Computed values

formula  symmetry  case  functional  mean atomic volume [Å³/atom]  measured
Ti2TcO6  P-421m  -  r2SCAN+U  10.7  -
Co$_{8}$Ni$_{12}$P$_{6}$Sc$_{3}$  Fm$\bar{3}$m  -  r2SCAN  11.5  -
AcInSeTe  I$\bar{4}$m2  -  optB86b-vdW  35.4  -
Ca$_{2}$Fe$_{2}$NaNb$_{2}$O$_{12}$Y  Cc  -  r2SCANh  11.6  -
Li$_{5}$NbO$_{4}$  Pnma  -  r2SCAN  9.0  -
Gd$_{2}$O$_{4}$Sn  P2$_{1}$/c  -  r2SCAN+rVV10  15.5  -
CuZn2GaTe4  I-42m  -  r2SCAN+rVV10  27.5  -
GaO$_{4}$YZn  C2/c  -  r2SCAN  12.3  -
F$_{20}$In$_{3}$N$_{2}$O$_{2}$Sc$_{3}$  P$\bar{1}$  -  r2SCAN  13.7  -
RuTa  P2/m  -  r2SCAN  15.7  RuTa (P4/mmm): volume 15.96 Å³/atom (diffraction)
RuSe2  P21/m  no spin  r2SCAN+rVV10  20.1  RuSe2 (Pa-3): volume 17.42 Å³/atom (diffraction)
AuGaTi$_{2}$  P4/mmm  -  r2SCAN  16.3  -